First-principles data

At the r²SCAN+rVV10 level, Sn3BrCl5 in Amm2 shows an enthalpy of formation of -1.1 eV/atom.
According to r²SCAN+U, CsFeO2 in Ima2 has an enthalpy of formation of -1.8 eV/atom.
According to r²SCAN+U, Ba4CoNbO8 in Cmmm has an enthalpy of formation of -2.8 eV/atom.
According to r²SCAN, Cu2MgS2 in P-3m1 has an enthalpy of formation of -0.7 eV/atom.
At the r²SCAN level, Ti2NiIr in I4/mmm shows an enthalpy of formation of -0.7 eV/atom.
At the r²SCAN+rVV10 level, rock-salt PbSe in Fm-3m shows an enthalpy of formation of -0.7 eV/atom. As measured, PbSe (Fm-3m) has a formation enthalpy of -102.9 kJ/mol, or -0.5332 eV/atom (298 K).
At the PBE level, ZrO2 in Pbcn shows an enthalpy of formation of -3.4 eV/atom. As measured, ZrO2 (P21/c) has a formation enthalpy of -1101 kJ/mol (at 298.15 K).
According to r²SCAN, Ce2Fe15Ga2 in R-3m has an enthalpy of formation of 0.0 eV/atom.
According to r²SCAN+rVV10, Tl2HgO2 in Pnnm has an enthalpy of formation of -0.6 eV/atom.
At the HSEsol level, Na2TeBr6 in P-31m shows an enthalpy of formation of -0.9 eV/atom.
At the HSE06 level, BaLu2S4 in Pnma shows an enthalpy of formation of -2.3 eV/atom.
According to PBEsol, W3MnB4 in Imm2 has an enthalpy of formation of -0.4 eV/atom.
According to PBE, PbS in Ima2 has an enthalpy of formation of -0.4 eV/atom. Experiment gives PbS (galena, Fm-3m) a formation enthalpy of -0.52 eV/atom (298 K).
At the r²SCAN level, Fe2Co3 in R-3m shows an enthalpy of formation of -0.1 eV/atom.
At the r²SCAN level, cubic perovskite lanthanum cobalt oxide shows an enthalpy of formation of -2.5 eV/atom. As measured, LaCoO3 (R-3c) has a formation enthalpy of -1232 kJ/mol (powder, 298.15 K, acid solution calorimetry).
At the r²SCAN level, CuCdPd2O4 in P42/mmc shows an enthalpy of formation of -0.8 eV/atom.
According to r²SCAN, Sr2Co2NiSi5 in P4mm has an enthalpy of formation of -0.4 eV/atom.
At the r²SCAN level, Sr2CoO3Cl in P4/nmm shows an enthalpy of formation of -2.4 eV/atom.
According to r²SCAN, Sr3AgAu2Sb3 in P63/mmc has an enthalpy of formation of -1.0 eV/atom.
At the r²SCAN level, GdB5O9 in P1 shows an enthalpy of formation of -2.8 eV/atom.
At the r²SCAN level, Li5BeAsS2 in P3m1 shows an enthalpy of formation of -1.2 eV/atom.
According to PBE, Nb4VRh3 in P-4m2 has an enthalpy of formation of -0.3 eV/atom.
At the r²SCAN level, Ba2ZnS3 in Cmc21 shows an enthalpy of formation of -1.9 eV/atom.
According to r²SCANh, anti-ReO3 copper(I) nitride has an enthalpy of formation of 0.2 eV/atom. In experiments on it, the formation enthalpy is 75 kJ/mol (298 K).